Computed values

[GGA-PBEsol] SrNiMnGe₂ (strontium nickel manganese germanide) (I-4m2, no. 119), (110) biaxial strain, ε = -1.5%: lattice constant a = 4.130 Å, lattice constant c = 10.34 Å, density = 6.526 g/cm³, mean distance to the nearest neighbour = 2.554 Å, shortest distance from Ge to its first shell of neighbours = 2.395 Å, longest distance from Ge to its first shell of neighbours = 2.395 Å
[optB88-vdW] NbMoN₂ (niobium molybdenum nitride) (P-6m2, no. 187): density of states within about 0.2 eV of the Fermi level = 0.473 states/eV per atom, mean Fermi velocity = 4.680 10⁵ m/s, shear modulus (Hill average) = 182.3 GPa, Young's modulus (Hill average) = 460.6 GPa, elastic constant C11 = 565.8 GPa, elastic constant C12 = 168.1 GPa
[GGA-PBEsol] Mg₂SiS₄ (P-3m1, no. 164): bulk modulus = 56 GPa
[r²SCAN] Bi₆TeO₁₂ (R-3, no. 148): bulk modulus = 79 GPa
[HSE06] chromium diboride (R-3m, no. 166), (10-10) biaxial strain, ε = +2.4%: calculated band gap = 0.00 eV; vs experiment: unstrained CrB2 (P6/mmm): band gap 0 eV (a metal, no gap)
[BEEF-vdW] Zn₂Co intermetallic (C2/m, no. 12): volume = 13.0 Å³/atom
[r2SCAN+rVV10] Ti₂SnSe₆ (titanium tin selenide) (C2/m, no. 12): energy of formation = -0.98 eV/atom
[HSE06] RuCoPbO₆ (ruthenium cobalt lead oxide) (P-31c, no. 163): calculated band gap = 0.00 eV
[LDA] argyrodite Li₆PO₅Cl: energy of formation = -2.40 eV/atom
[r²SCAN] Na₅NpO₆ (sodium neptunium oxide) (C2/m, no. 12), (100) biaxial strain, ε = +1.5%: lattice constant a = 5.756 Å, lattice constant b = 10.09 Å, lattice constant c = 5.798 Å, density = 4.725 g/cm³, mean distance to the nearest neighbour = 2.172 Å, shortest distance from O to its first shell of neighbours = 1.997 Å; vs experiment: Na5NpO6 (C2/m): a = 5.829, b = 9.996, c = 5.758 Å (298 K, powder X-ray diffraction, on the paper's own axes)
[OFR2] NbPd₂Au intermetallic (R-3m, no. 166): volume = 16.0 Å³/atom
[r²SCAN] GaAl₄As₄Sb (Imm2, no. 44): energy of formation = -0.51 eV/atom
[AM05] Ti₃Co₃Ge₂Si (P-62m, no. 189) (remark: doubtful: it includes the strain energy of another functional's geometry): energy of formation = -0.74 eV/atom
[r²SCAN] ditantalum boride (I4/mcm, no. 140): energy of formation = -0.58 eV/atom
[B1WC] SnCdSe₂ (tin cadmium selenide) (P3m1, no. 156), lattice fixed to that of PbCdSe₂: calculated smallest direct gap = 1.601 eV
[AM05] Sr₂PdLi intermetallic (P4/mmm, no. 123): density of states within about 0.2 eV of the Fermi level = 0.712 states/eV per atom, mean Fermi velocity = 4.563 10⁵ m/s
[HSE06+D3(BJ)] TiNbSnS₆ (titanium niobium tin sulfide) (P-31c, no. 163): calculated band gap = 0.00 eV
[HSE12] HfTiSn₂S₈ (hafnium titanium tin sulfide) (P3m1, no. 156): calculated smallest direct gap = 1.773 eV
[HSE06] In₂BiSb (indium bismuth antimonide) (P2₁/m, no. 11), (100) in-plane biaxial strain of +1.5%, no out-of-plane cell relaxation (remark: doubtful): density of states within about 0.2 eV of the Fermi level = 0.195 states/eV per atom
[r²SCAN] YCoIr₄ intermetallic (Cmmm, no. 65): lattice constant a = 5.323 Å, lattice constant b = 8.728 Å, lattice constant c = 4.226 Å, density = 15.51 g/cm³, mean distance to the nearest neighbour = 2.581 Å, shortest distance from Co to its first shell of neighbours = 2.473 Å
[SevenNet-0 (machine-learned potential)] CsBaAs (cesium barium arsenide) (P-62m, no. 189) (remark: doubtful: the cell is unstable against strain in DFT): elastic constant C11 = 3.14 GPa, elastic constant C12 = 32.69 GPa, elastic constant C13 = 11.76 GPa, elastic constant C33 = 15.39 GPa, elastic constant C44 = 4.64 GPa
[HSE06] CsIBr (C2/m, no. 12), C2/m atomic arrangement with 50% mixed pairs: density = 3.529 g/cm³, mean distance to the nearest neighbour = 3.177 Å
[GGA-PBEsol] BaAg2MnS4 (I222), +2.25% shear strain between [001] and [100]: mean distance to the nearest neighbour = 2.378 Å, shortest distance from S to its first shell of neighbours = 2.191 Å, longest distance from S to its first shell of neighbours = 2.702 Å
[r²SCAN] SrRuO3 (P21/m): shear modulus (Hill average) = 73.44 GPa, Young's modulus (Hill average) = 188.0 GPa, Poisson's ratio (Hill average) = 0.280, longitudinal speed of sound in a polycrystal = 6.192 km/s, transverse speed of sound in a polycrystal = 3.422 km/s; vs experiment: SrRuO3 (Pnma): shear modulus 60.1 GPa (sound velocities), Young's modulus 161 GPa (sound velocities), Poisson's ratio 0.343 (polycrystal, 97% dense, ultrasonic pulse-echo), longitudinal speed of sound 6.312 km/s (polycrystal, 295 K, experimental column of Table IV), transverse speed of sound 3.083 km/s (polycrystal, 295 K, experimental column of Table IV)